Computed values

PbGe (F4̄3m), lattice parameters set to SnGe values | PET-OMAD-S (machine-learned potential) | bulk modulus 66 GPa
HfZrSe₄, ultrathin sheet, both in-plane lattice constants changed by +3% | HSE06@PBE | valence band maximum below the vacuum level 6.31 eV
InVP₂Cl₂ (Pm) | rev-vdW-DF2 | theoretical VBM–CBM gap 0.20 eV
In3BAs4 (Cm) | PET-MAD-S 1.6 (machine-learned potential) | mean atomic volume 24.1 A^3/atom
NbZrTi₂Si₄ (Pmmm), uniaxial strain ε = +0.8% along [001] | DFT-PBEsol | D(E) averaged from about 0.2 eV below to about 0.2 eV above E_F 0.533 states/eV per atom | energy relative to the unstrained structure 0.343 meV atom⁻¹ | stress along the uniaxial loading direction (positive for tension) 1.155 GPa
CdZn₃S₃Se (Pm) | PET-MAD-S 1.6 (machine-learned potential) (remark: without LO-TO splitting) | highest phonon wavenumber at q = 0 (without LO–TO splitting) 328 cm⁻¹
dhcp aluminum | TPSS | D(E) averaged from about 0.2 eV below to about 0.2 eV above E_F 0.399 states/eV per atom
NiAs-type PtSb (P6₃/mmc) | RPBE | D(E) averaged from about 0.2 eV below to about 0.2 eV above E_F 0.486 states/eV per atom
rocksalt aluminum nitride, (001) plane strained biaxially by -3%, remaining dimensions unchanged | DFT-PBE (remark: without LO-TO splitting) | highest phonon wavenumber at q = 0 (without LO–TO splitting) 561 cm⁻¹; vs measured: AlN (F-43m): highest zone-centre phonon 646 cm⁻¹ (film, infrared spectroscopic ellipsometry)
HfZrGe2O8 (I-4), -2.25% biaxial strain in the (001) plane | SevenNet-0 (machine-learned potential) | energy relative to the unstrained structure 14.43 meV atom⁻¹ | average in-plane stress (tensile positive) -9.814 GPa
Zr₄Al₃ (P6/mmm), -1.2% isotropic strain within the (0001) plane | DFT-PBE | mean atomic volume 19.4 A^3/atom
PbSi2C2Sn (P3m1), on the lattice of GeSi2C2Sn | DFT-PBEsol | average distance from each atom to its closest neighbor 1.986 Å | average distance from the Pb site to its 3 nearest neighbors 2.498 Å
zinc germanium nitride (ZnGeN₂) (R3m) | DFT-PBE (remark: without LO-TO splitting) | highest phonon wavenumber at q = 0 (without LO–TO splitting) 725 cm⁻¹; vs measured: ZnGeN2 (Pna21): highest zone-centre phonon 785.9 cm⁻¹ (single crystal, polarized micro-Raman)
titanium dioxide (TiO₂) (P4₂/nmc) | vdW-DF-cx (remark: without LO-TO splitting) | highest phonon wavenumber at q = 0 (without LO–TO splitting) 679 cm⁻¹; vs measured: TiO2 (P42/mnm): highest zone-centre phonon 828 cm⁻¹ (300 K, polarised Raman)
In₅P₃As₂ (R3m) | HSEsol | theoretical VBM–CBM gap 0.55 eV; vs measured: In5P3As2 (alloy, F-43m): band gap 0.93 eV (film, 4 K, photoluminescence)
CaSrO₄ (I422), uniaxial strain ε = +3% along [001] | CHGNet 0.3.0 (machine-learned potential) | energy relative to the unstrained structure 5.483 meV atom⁻¹ | stress along the uniaxial loading direction (positive for tension) 4.527 GPa
TiNbCu₂ (P4mm) | SevenNet-0 (machine-learned potential) | Voigt–Reuss–Hill shear modulus 27.54 GPa | Hill Young's modulus E_H 78.24 GPa | elastic constant C11 185.4 GPa | elastic constant C12 171.3 GPa | elastic constant C13 152.3 GPa | elastic constant C33 169.3 GPa
CdInAlO₄ (R3m) | revPBE+D3(BJ) | m_h* (harmonic average over directions) 2.895 m_0
WMoTe₄ (P6̄m2) | PBE+D3(BJ) (remark: doubtful) | m_h* (harmonic average over directions) 1.383 m_0
Li₃Ag (Fm3̄m), +0.8% isotropic strain within the (001) plane | BLYP | D(E) averaged from about 0.2 eV below to about 0.2 eV above E_F 0.373 states/eV per atom | Fermi-surface average of v_F 7.595 10⁵ m/s | energy relative to the unstrained structure 0.138 meV atom⁻¹ | average in-plane stress (tensile positive) 0.159 GPa
InGaAl₂N₄ (P4̄2m), [110], [001] shear strain component = +4.5% | DFT-PBEsol | m_h* (harmonic average over directions) 0.493 m_0 | energy relative to the unstrained structure 9.853 meV atom⁻¹ | shear stress 5.941 GPa
α-cristobalite-like CO2 (P41212), at 4 GPa | PET-OMat-S (machine-learned potential) | mean atomic volume 7.6 A^3/atom; vs measured: CO2 (Pa-3) at ambient pressure: volume 14.82 Å³/atom (150 K, diffraction)
BaSrCa₂Sn₂ (Pmn2₁), [001], [100] shear strain component = +1.8% | DFT (LDA) (remark: doubtful: the gap is so narrow that the bands may be inverted) | m_h* (harmonic average over directions) 0.359 m_0
SnNbS2Se2 (P3m1) | optB88-vdW | D(E) averaged from about 0.2 eV below to about 0.2 eV above E_F 0.466 states/eV per atom | Voigt–Reuss–Hill shear modulus 21.09 GPa | Hill Young's modulus E_H 53.26 GPa | elastic constant C11 120.0 GPa | elastic constant C12 31.43 GPa | elastic constant C13 12.68 GPa